Calculated properties

When θ-TaN (P-6m2) is calculated with DFT (PBEsol), the volume is 10.6 Å³/atom. In experiments on it, the volume is 10.78 Å³/atom (diffraction).

When tetragonal Al4 Co1 (I4/m, #87) is calculated with DFT-LDA, the volume is 13.4 Å³/atom.

When beta-cristobalite SiO2 (I-42d, #122) (+2.25% biaxial strain in the (001) plane) is calculated with BKS (force field) (remark: doubtful), the volume is 17.1 Å³/atom. Experimentally, unstrained SiO2 (P3121) has a volume of 12.58 Å³/atom (diffraction).

We ran PET-MAD-S 1.6 (machine-learned potential) on Ga2AlN3 (I-4m2) (-1% biaxial strain in the (001) plane) and found that its volume is 11.0 Å³/atom.

We ran r2SCAN meta-GGA on zinc blende GaP (F-43m, #216) (-1.5% biaxial strain in the (001) plane) and found that its volume is 20.2 Å³/atom. Experimentally, unstrained GaP (F-43m) has a volume of 20.24 Å³/atom (diffraction).

When NaCl-type LaTe (at 4.5 GPa) is calculated with r2SCAN meta-GGA, the volume is 32.1 Å³/atom. As measured, LaTe (Fm-3m) at ambient pressure has a volume of 33.32 Å³/atom (diffraction).

We ran GFN1-xTB (tight binding) on body-centered cubic Ti and found that its volume is 17.7 Å³/atom. As measured, it has a volume of 17.68 Å³/atom (298 K, diffraction).

We ran PET-OMAD-S (machine-learned potential) on calcite CaCO3 and found that its volume is 12.1 Å³/atom. Experiment gives it a volume of 12.25 Å³/atom (diffraction).

When ZnAl2O4 spinel (Fd-3m, #227) (+1.6% uniaxial strain along [001]) is calculated with PET-OMat-S (machine-learned potential), the volume is 9.8 Å³/atom. As measured, unstrained ZnAl2O4 (Fd-3m) has a volume of 9.44 Å³/atom (diffraction).

When rhombohedral ordered W0.8Mo0.2 (R-3m, #166) is calculated with EAM (force field), the volume is 15.9 Å³/atom.

We ran DFT (PBEsol) on tetragonal Ag1 Ba1 F1 Te1 (P4/nmm, #129) and found that its volume is 23.8 Å³/atom.

When cubic ordered Mg0.75Cd0.25Te (P-43m, #215) is calculated with PET-OMAD-S (machine-learned potential), the volume is 33.5 Å³/atom.

When trigonal N1 Nb1 Zr1 (P3m1, #156) is calculated with r2SCAN meta-GGA, the volume is 14.9 Å³/atom.

We ran r2SCAN meta-GGA on trigonal Cu1 S2 Sc1 (P3m1, #156) and found that its volume is 18.2 Å³/atom. In the lab, it shows a volume of 18.40 Å³/atom (diffraction).

We ran DFT (PBE) on Hf2Si (I4/mcm) and found that its volume is 18.7 Å³/atom.

When body-centered cubic Li (at 2 GPa) is calculated with MEAM (force field), the volume is 18.8 Å³/atom. In experiments on Li (Im-3m) at ambient pressure, the volume is 21.63 Å³/atom (293 K, diffraction).

We ran DFT (PBE) on C15 YRh2 and found that its volume is 17.9 Å³/atom. When it is measured, the volume is 17.49 Å³/atom (diffraction).

We ran PET-OMAD-S (machine-learned potential) on TiTaW2 (P4/mmm) and found that its volume is 16.1 Å³/atom.

We ran r2SCAN meta-GGA on cubic V2 W1 (Fd-3m, #227) and found that its volume is 14.1 Å³/atom.

When ceria (CeO2) (+1.5% biaxial strain in the (001) plane) is calculated with PET-OMat-S+D3(BJ) (machine-learned potential), the volume is 13.6 Å³/atom. Measurements on unstrained CeO2 (Fm-3m) find a volume of 13.19 Å³/atom (295 K, diffraction).

When CsCl-type MgAg is calculated with LAK, the volume is 19.1 Å³/atom. In the lab, it shows a volume of 18.16 Å³/atom (diffraction).

We ran PBE+D3(BJ) on trigonal Ge1 S1 Se1 (P3m1, #156) and found that its volume is 20.8 Å³/atom.

When cubic ordered CaTe0.75Se0.25 (Pm-3m, #221) is calculated with PET-OMAD-S (machine-learned potential), the volume is 29.7 Å³/atom.

We ran DFT (PBEsol) on ZrVWC2 (R3m) and found that its volume is 12.0 Å³/atom.

We ran PET-OMat-S (machine-learned potential) on tetragonal Cd2 Mg1 Te3 (I-4m2, #119) and found that its volume is 35.7 Å³/atom.

We ran optB88-vdW on HgZnSe2 (R3m) and found that its volume is 27.3 Å³/atom.

When C15 Pt2La (Fd-3m, #227) is calculated with DFT (PBE), the volume is 20.3 Å³/atom. Experimentally, it has a volume of 19.43 Å³/atom (diffraction).

We ran DFT (PBEsol) on InAlN2 (R3m) and found that its volume is 12.9 Å³/atom.

When tetragonal Hf1 Mo1 Si4 (P4/mmm, #123) is calculated with r2SCAN meta-GGA, the volume is 14.6 Å³/atom.

We ran DFT (PBEsol) on hexagonal La2O2S (P-3m1, #164) (+3% biaxial strain in the (0001) plane) and found that its volume is 19.8 Å³/atom. Experimentally, unstrained La2O2S (P-3m1) has a volume of 19.70 Å³/atom (diffraction).

We ran r2SCAN meta-GGA on MgZnO2 (P4/mmm) (+1.6% biaxial strain in the (110) plane) and found that its volume is 9.7 Å³/atom.

We ran PW91 on rock salt ZnSe and found that its volume is 19.2 Å³/atom. Measurements on ZnSe (F-43m) find a volume of 22.76 Å³/atom (diffraction).